How well do first-principles methods describe PrTiGe (P4/nmm)?

Lattice constant a: calculated: DFT-PBEsol 4.032 Å | lab: 4.136 Å (powder X-ray diffraction); 4.117 Å (diffraction)
Volume: calculated: DFT-r2SCAN 23.13 Å³/atom; DFT (LDA) 21.25 Å³/atom; PET-OMat-S (machine-learned potential) 23 Å³/atom; DFT-PBEsol 21.05 Å³/atom; SevenNet-l3i5 (machine-learned potential) 22.99 Å³/atom | lab: 22.24 Å³/atom (diffraction)
Lattice constant c: calculated: DFT-PBEsol 7.767 Å | lab: 7.913 Å (powder X-ray diffraction); 7.872 Å (diffraction)